[r²SCAN] Be3Hg5S7Se (space group P3m1, No. 156): volume = 22 Å³/atom
[DFT-LDA] Cs2NaBi (space group P63/mmc, No. 194): volume = 42 Å³/atom
[r²SCAN] FeAl (space group R-3m, No. 166) (remark: not the ground state): volume = 13 Å³/atom [expt.: FeAl (Pm-3m): volume 12.32 Å³/atom (diffraction)]
[HSE] chalcopyrite CdSiAs2 (space group I-42d), -2% uniaxial strain along [001]: volume = 24 Å³/atom
[r²SCAN] BeZnSe2 (space group Cm, No. 8), +1.6% uniaxial strain along [010]: volume = 20 Å³/atom
[r²SCAN] Hf5NbAl2C4 (space group P3m1): volume = 15 Å³/atom
[GGA-PBEsol] CaAg2Ge2 (space group I4/mmm, No. 139), +3% biaxial strain in the (001) plane: volume = 20 Å³/atom [expt.: unstrained CaAg2Ge2 (I4/mmm): volume 20.49 Å³/atom (diffraction)]
[rVV10] C12H10Cl2HgN2O4 (space group P-1, No. 2), -1.5% biaxial strain in the (001) plane: volume = 11 Å³/atom [expt.: unstrained C12H10Cl2HgN2O4 (P-1): volume 11.63 Å³/atom (298 K, diffraction)]
[HSE] Sn4HgSeTe4 (space group I4mm, No. 107): volume = 30 Å³/atom
[HSE] LiRhSi2O6 (space group R3, No. 146): volume = 8 Å³/atom
[r²SCAN] B19 TiPd (space group Pmma, No. 51), -3.6% uniaxial strain along [100]: volume = 15 Å³/atom [expt.: unstrained TiPd (Pm-3m): volume 16.08 Å³/atom (diffraction)]
[PET-OMat-S+D3(BJ) (machine-learned potential)] In3Al2P3As2 (space group R3m, No. 160): volume = 24 Å³/atom
[GGA-PBEsol] Li2MnSiSe4 (space group I-42m), +0.75% biaxial strain in the (001) plane: volume = 23 Å³/atom
[DFT-LDA] CdMg5Se6 (space group P3m1, No. 156): volume = 26 Å³/atom
[r²SCAN] Ge3Sn3Si2 (space group Cm, No. 8), +1.5% biaxial strain in the (001) plane: volume = 27 Å³/atom
[MS0] ZrTiO4 (space group I-4m2, No. 119): volume = 13 Å³/atom
[r²SCAN] Y2Al3Si2 (space group C2/m, No. 12), -3.6% biaxial strain in the (100) plane: volume = 18 Å³/atom [expt.: unstrained Y2Al3Si2 (C2/m): volume 19.11 Å³/atom (293 K, diffraction)]
[rev-vdW-DF2] S (space group C2/c, No. 15), +0.75% biaxial strain in the (100) plane: volume = 25 Å³/atom [expt.: unstrained S (Fddd): volume 25.76 Å³/atom (298 K, diffraction)]
[PET-OMat-S (machine-learned potential)] niccolite (NiAs), +3% biaxial strain in the (10-10) plane: volume = 15 Å³/atom [expt.: unstrained NiAs (P63/mmc): volume 14.07 Å³/atom (diffraction)]
[r²SCAN] KAlSeS (space group P1, No. 1): volume = 28 Å³/atom
[PET-OMat-S (machine-learned potential)] CaCdPH (space group P63mc, No. 186), +2% biaxial strain in the (0001) plane: volume = 20 Å³/atom
[r²SCAN] PbTe (space group Pm-3m), at 4.5 GPa: volume = 29 Å³/atom [expt.: PbTe (Fm-3m) at ambient pressure: volume 33.60 Å³/atom (diffraction)]
[LAK] Ti3MoAl2 (space group P4/mmm), at 8 GPa: volume = 16 Å³/atom
[GGA-PBEsol] Ti2TaMo5 (space group P42/mmc, No. 131): volume = 15 Å³/atom